| Formula | Space group | System | Theory | Remark | Result | experiment |
|---|---|---|---|---|---|---|
| orthorhombic MgSiN2 | Pna2_1 | Va_{Si}^0, periodic cell with 32 atoms | HSEsol | - | calculated largest gap near EF 2.579 eV; calculated HOMO-LUMO gap 1.145 eV; net spin magnetisation per cell 4 μ_B; maximum local spin moment 0.583 μ_B | undoped MgSiN2 (Pna21): band gap 5.6 eV (X-ray emission and absorption) |
| ordered Mg0.5Zn0.5O | P3m1 | - | HSE06 | - | calculated largest gap near EF 3.196 eV; calculated HOMO-LUMO gap 3.196 eV | Mg0.5Zn0.5O (alloy): band gap 4.5 eV (film) |
| AlGaIn4As6 | P1 | Va_{In}^0 (site 3 of 4), periodic cell with 24 atoms | PBE | - | calculated largest gap near EF 0.384 eV; calculated HOMO-LUMO gap 0.000 eV | - |
| W3S5Se | - | Va_{S}^0 (site 5 of 5) in a sheet, periodic cell with 27 atoms | HSE06 | - | calculated largest gap near EF 1.744 eV; calculated HOMO-LUMO gap 1.744 eV | - |
| Na3Ag2Cl5 | C2/m | Li substituting for Na (site 1 of 2), 1 in 9 | PBE0@PBE | - | calculated largest gap near EF 4.981 eV; calculated HOMO-LUMO gap 4.981 eV | - |
| tetragonal ZrO2 | - | Va_{Zr}^0, periodic cell with 24 atoms | revPBE | - | calculated largest gap near EF 3.255 eV; calculated HOMO-LUMO gap 0.311 eV | undoped ZrO2 (tetragonal, P42/nmc): band gap 5.8 eV |
| Ge2PBr | - | Te_{Br} in a sheet, x_Te = 12.5% | HSE06 | doubtful: the moment doesn't fit the electron count, so bands are partly filled on this k-mesh | calculated largest gap near EF 1.126 eV; calculated HOMO-LUMO gap 0.000 eV; net spin magnetisation per cell 0.500 μ_B; maximum local spin moment 0.089 μ_B | - |
| Bi3SbSe2Te4 | Cm | Va_{Se}^0 (site 2 of 2), periodic cell with 30 atoms | HSE06@PBE | - | calculated largest gap near EF 0.445 eV; calculated HOMO-LUMO gap 0.445 eV | - |
| SnSe2 | - | Va_{Sn}^0 in a sheet, periodic cell with 36 atoms | PBE | - | calculated largest gap near EF 0.393 eV; calculated HOMO-LUMO gap 0.000 eV | - |
| Sn2Ge3SiN8 | C2 | neutral Si-on-Ge antisite (site 2 of 2), 28-atom cell | r2SCAN | - | calculated largest gap near EF 1.510 eV; calculated HOMO-LUMO gap 1.510 eV | - |
| ordered ZnSe0.8Te0.2 | I-4m2 | Sb_{Zn} (site 1 of 3), x_Sb = 10% | PBEsol+U | - | calculated largest gap near EF 0.461 eV; calculated HOMO-LUMO gap 0.000 eV | - |
| B6P5N | Cm | - | PBE0 | - | calculated largest gap near EF 2.765 eV; calculated HOMO-LUMO gap 2.765 eV | - |
| B1 CsI | - | - | HSE06@PBE | - | calculated largest gap near EF 4.934 eV; calculated HOMO-LUMO gap 4.934 eV | CsI (Pm-3m): band gap 6.2 eV |
| PtTe2 | - | P_{Te} in a sheet, x_P = 4.17% | r2SCAN | - | calculated largest gap near EF 0.363 eV; calculated HOMO-LUMO gap 0.363 eV | - |
| ordered Hf0.5Zr0.5SiO4 | I-4m2 | Al_{Si} (site 1 of 2), x_Al = 25% | PBEsol | - | calculated largest gap near EF 4.892 eV; calculated HOMO-LUMO gap 0.000 eV | - |
| SiC | I-4m2 | neutral O interstitial, under +1% of biaxial strain in the (001) plane, 32-atom cell | PBE | - | calculated largest gap near EF 1.065 eV; calculated HOMO-LUMO gap 1.065 eV | undoped SiC (4H): band gap 3.2 eV (approximate value) |
| ordered YTa0.5Nb0.5O4 | C2 | Ta_{Nb}^0, periodic cell with 48 atoms | AM05 | - | calculated largest gap near EF 3.648 eV; calculated HOMO-LUMO gap 3.648 eV | - |
| InCdScO4 | R3m | Ge_{In}, 1 in every 4 substituted | LDA | - | calculated largest gap near EF 1.063 eV; calculated HOMO-LUMO gap 0.000 eV | - |
| ordered GaSe0.5S0.5 | P-6m2 | Cl_{S}, 1 in every 8 substituted | HSE03 | - | calculated largest gap near EF 0.608 eV; calculated HOMO-LUMO gap 0.000 eV | - |
| GaS | - | In substituting for Ga in a sheet, 1 in 18 | LDA | - | calculated largest gap near EF 1.988 eV; calculated HOMO-LUMO gap 1.988 eV | - |
| Mg6S5Se | P3m1 | As_{Se}, 1 in every 4 substituted | PBE | doubtful: the moment doesn't fit the electron count, so bands are partly filled on this k-mesh | calculated largest gap near EF 2.016 eV; calculated HOMO-LUMO gap 0.000 eV | - |
| ordered Sb2S1.5Te1.5 | P1 | S_{Sb}^0 (next to 2 S and 4 Te), periodic cell with 40 atoms | optB88-vdW | - | calculated largest gap near EF 0.371 eV; calculated HOMO-LUMO gap 0.000 eV | - |
| H2CdO2 | P-3m1 | P substituting for O, under -1.6% of biaxial strain in the (0001) plane (on the ordered crystal's own axes), 1 in 12 | B3LYP | doubtful | calculated largest gap near EF 1.226 eV | H2CdO2 (P-3m1): band gap 4.45 eV (nanostructure, 40 nm, optical absorption) |
| chalcopyrite SnBeAs2 | - | In_{Sn}, x_In = 10% | PBE | - | calculated largest gap near EF 0.784 eV; calculated HOMO-LUMO gap 0.000 eV | - |
| Cd5MgS3Se3 | P3m1 | H_{i}^0, periodic cell with 36 atoms | PBE | doubtful: the moment doesn't fit the electron count, so bands are partly filled on this k-mesh | calculated largest gap near EF 0.716 eV; calculated HOMO-LUMO gap 0.000 eV | - |
| GeSn3Si2N8 | C2 | neutral Sn vacancy (site 2 of 2), 28-atom cell | HSE06 | doubtful | calculated largest gap near EF 0.822 eV | - |
| Hg3SeTe2 | P3m1 | - | B3LYP | doubtful: the k-mesh, or the interpolation on it, may be too coarse | calculated largest gap near EF 0.510 eV; calculated HOMO-LUMO gap 0.510 eV | - |
| HgBrI | P-4m2 | Te_{Br}, x_Te = 25% | LDA | doubtful: the moment doesn't fit the electron count, so bands are partly filled on this k-mesh | calculated largest gap near EF 0.547 eV; calculated HOMO-LUMO gap 0.000 eV | undoped HgBrI (alloy, Cmc21): band gap 2.7 eV (approximate absorption edge from UV-vis diffuse reflectance) |
| GaInS3 | R32 | Zn_{Ga}, 1 in every 6 substituted | PBE | doubtful: the moment doesn't fit the electron count, so bands are partly filled on this k-mesh | calculated largest gap near EF 0.250 eV; calculated HOMO-LUMO gap 0.000 eV | undoped GaInS3 (P61): band gap 2.73 eV (imaging spectroscopic ellipsometry) |
| rock-salt CaTe | Fm-3m | Cu_{i}^0, periodic cell with 32 atoms | WC | - | calculated largest gap near EF 1.159 eV; calculated HOMO-LUMO gap 0.000 eV | undoped CaTe (Fm-3m): optical gap 4.1 eV |
| ordered AgTa0.5Nb0.5O3 | R-3 | Ta_{Nb}^0, periodic cell with 40 atoms | HSE06@PBE | - | calculated largest gap near EF 3.463 eV; calculated HOMO-LUMO gap 3.463 eV | - |
| ordered WSe1.75Te0.25 | Pm | - | GFN1-xTB (tight binding) | - | calculated largest gap near EF 0.966 eV; calculated HOMO-LUMO gap 0.966 eV | - |